DFT results

BaCaTi2O6 (Fm-3m) (+1% biaxial strain in the (110) plane) was studied in rigid-ion Morse (force field), where its atomic volume equals 12 A^3/atom.
Sr2ZrRuO6 (I4/m) (+3.6% biaxial strain in the (001) plane) was studied in TPSS, where its net spin moment equals 0.2 μ_B/atom.
La3YO6 (R-3) (-3% (0001) biaxial strain) was studied in DFT (PBE), where its ε⊥ (normal to the (0001) plane) equals 3.671 %.
Al3Ga2PAs4 (R3m) was studied in PET-OMat-S (machine-learned potential), where its G_Hill equals 40.78 GPa, its VRH-averaged elastic modulus E equals 101.6 GPa, its single-crystal elastic constant C11 equals 128.5 GPa, its single-crystal elastic constant C12 equals 40.15 GPa, its single-crystal elastic constant C13 equals 31.48 GPa and its single-crystal elastic constant C33 equals 136.7 GPa.
MgHfAs2 (I-42d) was studied in DFT (PBE), where its softest optical mode frequency at q = 0 (negative if unstable) equals 59.40 cm^-1.
Sn3C2Ge (P3m1) was studied in DFT (PBEsol), where its a-axis length equals 3.749 angstrom, its unit-cell edge length c equals 19.21 angstrom, its mass per unit volume equals 6.432 g/cm³, its average nearest-neighbor distance equals 2.258 angstrom, its shortest C nearest-neighbour distance equals 2.186 angstrom and its distance from C to its farthest first-shell neighbor equals 2.260 angstrom.
Within DFT (PBE), ZrV3N4 (Cmmm) (remark: not the ground state; doubtful) is found to have a ΔHf of -1.1 eV per atom.
CSi7 (Pmm2) was studied in GFN1-xTB (tight binding) (remark: without LO-TO splitting), where its maximum zone-center phonon frequency (no LO-TO splitting) equals 563 cm^-1.
Within DFT (PBE), Zr3V2Si3 (Cmcm) is found to have an a-axis length of 3.616 angstrom, a cell length b of 11.33 angstrom and a unit-cell edge length c of 13.27 angstrom.
Within DFT (PBE), LaMn9Si4 (I4/mcm) is found to have an a-axis length of 7.889 angstrom and a unit-cell edge length c of 11.69 angstrom.
Within RPBE, HfGeSi2O8 (Immm) (remark: without LO-TO splitting) is found to have a maximum zone-center phonon frequency (no LO-TO splitting) of 877 cm^-1.
In the lab, TmSb (Fm-3m) shows a volume of 28.14 Å³/atom (diffraction). Within DFT (PBEsol), TmSb (Fm-3m) is found to have an atomic volume of 29 A^3/atom.
Within DFT (PBE), Cu2Al2SbPCl2 (C2) (-1.6% biaxial strain in the (100) plane) is found to have a strain energy of 3.463 meV atom⁻¹ and a mean in-plane stress σ∥ (positive = tensile) of -1.282 GPa.
Ru2RhNiAl4 (R-3m) was studied in PET-OMat-S (machine-learned potential), where its K0 equals 187 GPa.
H2SO4 (P212121) was studied in DFT-LDA (remark: doubtful), where its directionally averaged hole effective mass (harmonic mean) equals 4.867 m_0.
Within PET-MAD-S 1.6 (machine-learned potential), AuInSe2 (P3m1) is found to have a single-crystal elastic constant C44 of 4.67 GPa.
In experiments on Ni2MnSn (Fm-3m), the volume is 13.85 Å³/atom (diffraction). Within MACE-MPA-0 (machine-learned potential), Heusler Ni2MnSn (Fm-3m) is found to have an atomic volume of 14 A^3/atom.
Experiment gives unstrained GaSe (P63/mmc) a volume of 24.24 Å³/atom (diffraction). GaSe (I4/mcm) (-2.4% uniaxial deformation along [110]) was studied in DFT (PBEsol), where its atomic volume equals 22 A^3/atom.
HfWCN (P3m1) (+1.5% uniaxial deformation along [0001]) was studied in DFT (PBEsol), where its a-axis length equals 2.965 angstrom, its unit-cell edge length c equals 5.857 angstrom, its mass per unit volume equals 14.46 g/cm³, its average nearest-neighbor distance equals 2.211 angstrom, its shortest W nearest-neighbour distance equals 2.163 angstrom and its distance from W to its farthest first-shell neighbor equals 2.192 angstrom.
Cu2InGaO4 (P-3m1) was studied in PBE+D4, where its calculated energy gap equals 0.4 eV.
GaAlNP (P3m1) (+2.4% uniaxial deformation along [11-20], cell otherwise fixed) was studied in PET-OMat-S (machine-learned potential) (remark: without LO-TO splitting), where its maximum zone-center phonon frequency (no LO-TO splitting) equals 637 cm^-1.
2H-AgAlO2 (+1.5% (0001) biaxial strain) was studied in DFT (PBEsol), where its softest optical mode frequency at q = 0 (negative if unstable) equals 48.93 cm^-1, its average high-frequency dielectric constant equals 5.859, its orientationally averaged refractive index in the long-wavelength limit equals 2.421 and its optical birefringence (extraordinary minus ordinary) equals -0.169.
NbP (P-6m2) (-0.75% (10-10) biaxial strain) was studied in optB88-vdW, where its atomic volume equals 16 A^3/atom.
Within DFT (PBE), Ba2MnNiO6 (P4/mmm) is found to have a mean density of states in a window of roughly ±0.2 eV centred on EF of 0.978 states/eV per atom, a spin polarisation of the electronic states near the Fermi level of -0.22 % and a maximum local spin moment of 2.378 μ_B.
In the lab, Ge (phase not stated) shows a bulk modulus of 77 GPa (powder, from equation-of-state fit, energy-dispersive X-ray diffraction). Ge (Cmcm) was studied in DFT (PBE), where its K0 equals 52 GPa.
Within HSE06 hybrid DFT, SnSi5C6 (P3m1) is found to have a calculated energy gap of 1.7 eV.
WMoS3Se (P3m1) (+2% biaxial strain in the (0001) plane) was studied in PBE+D3(BJ), where its directionally averaged hole effective mass (harmonic mean) equals 0.640 m_0, its strain energy equals 11.40 meV atom⁻¹ and its mean in-plane stress σ∥ (positive = tensile) equals 5.146 GPa.
Within DFT (PBE), a freestanding sheet of GeS (-0.75% uniaxial strain along the shortest lattice vector) is found to have a calculated smallest valence-to-conduction band gap at the same k-point of 1.869 eV.
When AlP (F-43m) is measured, the electronic permittivity is 7.5 (sphalerite, derived from refractive index measurements) and the refractive index is 3 (zincblende, 298 K). Within DFT (PBEsol), B3 AlP is found to have an average high-frequency dielectric constant of 8.335, an orientationally averaged refractive index in the long-wavelength limit of 2.887 and an optical birefringence (extraordinary minus ordinary) of 0.000.
Within WC, Ba2LaNbS6 (C2/m) (+1.6% (001) biaxial strain, out-of-plane dimension fixed) is found to have an electron effective mass m* of 0.45 m_0.
Within DFT-LDA, Ag2V3S6Te (P-62m) is found to have a mean density of states in a window of roughly ±0.4 eV centred on EF of 0.460 states/eV per atom.
Mg3ZnO4 (Imm2) (-2% uniaxial deformation along [100]) was studied in DFT (PBEsol), where its directionally averaged hole effective mass (harmonic mean) equals 1.911 m_0, its strain energy equals 1.029 meV atom⁻¹ and its tension-positive uniaxial stress equals -1.746 GPa.